First-principles data

Within DFT-PBEsol, ordered In0.4Ga0.6P0.4As0.6 [Cm, #8] is found to have a mean distance from Ga to its 4 nearest neighbours of 2.426 Å and a mean distance from In to its 4 nearest neighbours of 2.583 Å.
The (11-20) facet of EuGe2-type calcium disilicide (film thickness 5.8 Å) was studied in DFT (LDA) (remark: doubtful: it includes the strain energy of another functional's geometry), where its surface energy equals 1.10 J/m².
A manganese-for-copper substitution (Mn_Cu) in Cu3Ni [Pm-3m, #221] (8.33% Mn substitution) was studied in DFT-PBEsol, where its lattice constant a equals 3.547 Å, its mean distance from the doped site to its 12 nearest neighbours equals 2.512 Å and its change in volume per atom equals 0.927 %.
Within r2SCAN+rVV10, an ultrathin sheet of silicon carbide [P-6m2, #187] (1L) is found to have an ionization potential of 5.19 eV. In the lab, SiC (cubic, F-43m) shows an ionisation energy of 7 eV (photoemission threshold).
A neutral indium-on-aluminum antisite (In_Al) in AlInLuO6Sc [R3, #146] (40-atom supercell, referenced to the pure elements) was studied in DFT-r2SCAN, where its defect formation energy equals 4.01 eV.
Within DFT-PBEsol, alpha-Al2O3 [R-3c] (remark: doubtful: it includes the strain energy of another functional's geometry) is found to have an energy of formation of -3.15 eV per atom. In experiments on Al2O3 (R-3c), the formation enthalpy is -1675.7 kJ/mol (α).
Within DFT-PBEsol, a neutral Sn vacancy in Na4SnO4 [P-1] (36-atom cell) is found to have a mean outward shift of the defect site's first shell of neighbours of 0.237 Å and a largest shift of a host atom of 0.439 Å.
The (100) facet of CoNi4Si10 [C2/m, #12] (film thickness 11.0 Å) was studied in DFT-PBE, where its mean distance to the nearest neighbour equals 2.309 Å, its distance between the film's outermost nuclei equals 9.833 Å and its shortest distance between two atoms equals 2.268 Å.
Within r2SCAN+rVV10, a sheet of MnP2SnS6 [C2] (1 layer) is found to have a net moment of 0.50 μB per atom.
SrLa2In [Fm-3m] was studied in DFT-PBE, where its density of states within about 0.4 eV of the Fermi level equals 1.121 states/eV per atom, its elastic constant C11 equals 28.71 GPa, its elastic constant C12 equals 32.54 GPa and its elastic constant C44 equals 26.25 GPa.
An ultrathin sheet of boron nitride was studied in SCAN, where its ionization potential equals 6.06 eV.
Within DFT-PBE, the (11-20) facet of AgCo [P-6m2, #187] (film thickness 6.8 Å) is found to have a work function of 4.26 eV.
The (11-20) facet of NiAs-type chromium antimonide [P63/mmc, #194] (film thickness 8.0 Å) was studied in DFT (LDA), where its net moment equals 1.40 μB per atom.
A neutral germanium monovacancy (V_Ge) (site 2 of 3) in ordered Ge0.75Si0.25O2 [P2, #3] (periodic cell with 24 atoms) was studied in DFT-PBEsol, where its mean outward shift of the defect site's first shell of neighbours equals 0.066 Å and its largest shift of a host atom equals 0.178 Å.
The (010) facet of NbO5Ta [Cm, #8] (film thickness 9.6 Å) was studied in DFT-PBE (remark: doubtful: it includes the strain energy of another functional's geometry), where its surface energy equals 0.62 J/m².
A (100) surface slab of iridium monosilicide (thickness ≈ 8 Å) was studied in DFT-r2SCAN, where its work function equals 5.08 eV.
Within LDA (VWN), CN5Nb2Zr4 [P3m1, #156] (two widely spaced dopants) (remark: doubtful: it includes the strain energy of another functional's geometry) is found to have an interaction energy of the pair (negative for attraction) of -0.450 eV.
The (001) surface of Ag [Fm-3m] (10.1 Å film) was studied in PET-MAD-S 1.6 (machine-learned potential), where its surface energy equals 1.04 J/m². In experiments on Ag (Fm-3m), the mean surface energy is 1.12 J/m² (solid at melting point).
Within PET-OMat-S (machine-learned potential), Co3Zn2 [P3m1, #156] is found to have a shear modulus (Hill average) of 59.94 GPa, a Young's modulus (Hill average) of 156.7 GPa, an elastic constant C11 of 222.8 GPa, an elastic constant C12 of 110.6 GPa, an elastic constant C13 of 82.13 GPa and an elastic constant C33 of 224.2 GPa.
VTaSe4 [P-6m2] (under -0.8% of biaxial strain in the (0001) plane) was studied in PBE+D3(BJ), where its density of states within about 0.4 eV of the Fermi level equals 0.568 states/eV per atom, its spin polarisation near the Fermi level equals -13.83 % and its largest spin moment on one atom equals 0.813 μB.
Within HSE06@PBE, Ge2Li8O7S [Pm, #6] is found to have a calculated band gap of 4.20 eV.
A (010) film of Th2SiGe (about 12 Å thick (on the ordered crystal's own axes)) was studied in DFT-PBEsol, where its lattice constant a equals 4.204 Å, its lattice constant b equals 7.858 Å, its mean distance to the nearest neighbour equals 2.831 Å and its height between the outermost atoms equals 10.18 Å.
hexagonal cesium magnesium trichloride [P63/mmc, #194] was studied in AM05, where its calculated band gap equals 5.19 eV. In experiments on it, the band gap is 8.5 eV.
Neutral interstitial gallium (Ga_i) in GaNb4Se8 [F-43m, #216] (periodic cell with 26 atoms) was studied in GFN1-xTB (tight binding), where its density of states within about 0.4 eV of the Fermi level equals 0.864 states/eV per atom.
Within DFT-PBEsol, a neutral titanium monovacancy (V_Ti) (site 1 of 3) in Ba2O9SrTi3 [Amm2, #38] (30-atom supercell, referenced to the pure elements) is found to have a defect formation energy of 14.88 eV.
An ultrathin sheet of stannic oxide was studied in DFT-r2SCAN, where its electron affinity equals 5.34 eV.
An ultrathin sheet of ordered InTe0.5S0.5 was studied in DFT-HSE06, where its calculated band gap equals 2.07 eV.
Within DFT-PBEsol, Cu4Si2Zr3 [P-62m, #189] is found to have an energy of formation of -0.59 eV per atom.
Within PW91, Ge substituting for Al in AlGaMgO4 [R3m] (1 in 4) (remark: doubtful) is found to have a net spin moment of the cell of 0.124 μB and a largest spin moment on one atom of 0.035 μB.
A phosphorus-for-sulfur substitution (P_S) (site 1 of 4) in CdS2TeZn2 [P3m1, #156] (1 of 12 replaced) was studied in DFT-PBEsol, where its substitution energy equals 1.46 eV.
A tellurium-for-antimony substitution (Te_Sb) (site 3 of 5) in ordered In0.8Ga0.2Sb [R3m, #160] (20% Te substitution) was studied in revPBE+D3(BJ) (remark: doubtful: the cell isn't fully relaxed), where its density of states within about 0.4 eV of the Fermi level equals 0.265 states/eV per atom.
The (110) facet of ordered Sc0.5Al0.5N [P4/mmm, #123] (film thickness 12.9 Å) was studied in DFT-PBEsol, where its electron affinity equals 2.52 eV.